Calculated properties

Q: What does rSCAN give for Co4Fe5Ni (space group R-3m)?
A: The net spin moment is 2.27 Bohr magnetons per atom.
In experiments on Co4Fe5Ni (alloy, Im-3m), the saturation moment per atom is 2.126 μB (300 K, VSM saturation at room temperature).